Computed values

When Ga2CS (P3m1) (on the lattice of Al2CS) is calculated with GGA-PBE, the mean distance to the nearest neighbour is 2.074 Å and the mean distance from the Ga site to its first shell of neighbours is 2.013 Å. We ran r²SCAN on Hf$_2$WVO$_8$ (Cmmm) (+2% biaxial strain in the (100) plane, other dimensions held) and found that its density of states within about 0.4 eV of the Fermi level is 0.311 states/eV per atom, its spin polarisation near the Fermi level is 69.22 %, its largest spin moment on one atom is 2.012 μB, its energy relative to the unstrained cell is 15.22 meV/atom and its mean in-plane stress, positive in tension is 9.819 GPa. We ran optB88-vdW on TaVS$_5$ (Pmm2) (+2.25% shear strain between [100] and [010]) and found that its density of states within about 0.2 eV of the Fermi level is 0.283 states/eV per atom, its energy relative to the unstrained cell is 0.836 meV/atom and its shear stress is 0.484 GPa. When ordered In$_{0.5}$Ga$_{0.5}$Se (P4/mmm) is calculated with MACE-MPA-0 (machine-learned potential), the lowest optical phonon at the zone centre (negative if imaginary) is 44.59 cm⁻¹. When ordered Si$_{0.5}$Ge$_{0.5}$ (P6$_3$/mmc) is calculated with r²SCAN+SOC (remark: doubtful: it includes the strain energy of another functional's geometry), the energy relative to the R-3m structure is 461.9 meV/atom. We ran GGA-PBEsol on 4H-strontium manganite (+2.4% uniaxial strain along [1-100]) (remark: not the ground state) and found that its net moment is 0.60 μB per atom. We ran PET-OMat-S (machine-learned potential) on β-antimony tetroxide (-0.8% uniaxial strain along [001]) and found that its energy relative to the unstrained cell is 0.266 meV/atom and its uniaxial stress, positive in tension is -0.846 GPa. We ran SevenNet-0 (machine-learned potential) on Ag$_{11}$CuSn$_4$ (Pm) and found that its volume is 19.1 Å³ per atom. We ran PBE+U on LiFe$_2$Ga$_3$O$_8$ (Pmna) and found that its lattice constant a is 5.954 Å, its lattice constant b is 5.898 Å and its lattice constant c is 8.361 Å. We ran CHGNet 0.3.0 (machine-learned potential) on In2V2O3S3 (C2) and found that its volume is 17.7 Å³ per atom. Experiment gives RbNbO3 (orthorhombic perovskite, Amm2) a = 3.994, b = 5.822, c = 5.865 Å (single crystal, 293 K, single-crystal XRD, on the paper's own axes). When perovskite-type RbNbO3 (Amm2) (+2.4% uniaxial strain along [001]) is calculated with GGA-PBEsol, the lattice constant a is 3.957 Å, the lattice constant b is 5.811 Å, the lattice constant c is 5.960 Å, the density is 5.486 g/cm³, the longest distance from O to its first shell of neighbours is 1.998 Å and the mean transverse strain is -0.196 %. We ran GGA-PBE on BaPbZr$_2$O$_6$ (Pmm2) (-1.5% biaxial strain in the (100) plane) (remark: doubtful) and found that its hole mass (harmonic mean over directions) is 1.661 m_e. In experiments on PbS (Fm-3m) at ambient pressure, the volume is 25.86 Å³/atom (120 K, diffraction). When galena (PbS) (Fm-3m) (at 4 GPa) is calculated with GGA-PBE, the volume is 25.3 Å³ per atom. When Ga$_3$O$_4$Cl (P4/mmm) is calculated with HSE06@PBE, the computed smallest direct gap is 1.956 eV. When ordered Hf$_{0.5}$Zr$_{0.5}$O$_2$ (C2/m) is calculated with r²SCAN, the density is 6.327 g/cm³, the mean distance to the nearest neighbour is 1.997 Å, the lattice constant a is 13.19 Å, the lattice constant b is 3.965 Å, the lattice constant c is 7.012 Å and the β of the conventional cell is 107.2 °. When Ti$_2$NbGe$_6$ (C222) is calculated with LDA, the density of states within about 0.2 eV of the Fermi level is 0.329 states/eV per atom. When ordered Ge$_{0.5}$Si$_{0.5}$C (P3m1) is calculated with GGA-PBEsol, the lowest optical phonon at the zone centre (negative if imaginary) is 132.4 cm⁻¹ and the mean electronic relative permittivity is 7.568. When Mg2CdZn3O6 (Cm) (-2.25% uniaxial strain along [001], other dimensions held) is calculated with HSE06@PBE, the computed smallest direct gap is 2.875 eV. We ran GGA-PBE on BaAl$_2$HfO$_6$ (R32) and found that its lattice constant a is 5.397 Å, its lattice constant c is 13.30 Å, its density is 6.915 g/cm³ and its mean distance to the nearest neighbour is 2.015 Å. We ran PET-MAD-S 1.6 (machine-learned potential) on Hf2Sn2SeS7 (P1) (+0.5% biaxial strain in the (001) plane) and found that its energy relative to the unstrained cell is 0.455 meV/atom and its mean in-plane stress, positive in tension is 0.726 GPa. Experimentally, In2O3 (R-3c) has a volume of 12.61 Å³/atom (diffraction). When indium oxide (P$\bar{3}$m1) is calculated with GGA-PBEsol, the volume is 12.3 Å³ per atom. When In$_2$CrO$_6$ (P$\bar{3}$1m) (+1.5% uniaxial strain along [0001]) is calculated with GGA-PBEsol, the lowest optical phonon at the zone centre (negative if imaginary) is -135.7 cm⁻¹. We ran GGA-PBE on TaNbCN (P6$_3$mc) and found that its density of states within about 0.2 eV of the Fermi level is 0.304 states/eV per atom. As measured, unstrained GaAs (cubic, F-43m) has a band gap of 1.42 eV (direct). We ran HSE06@PBE on zinc-blende gallium arsenide (-1.6% biaxial strain in the (001) plane) and found that its computed band gap is 0.96 eV.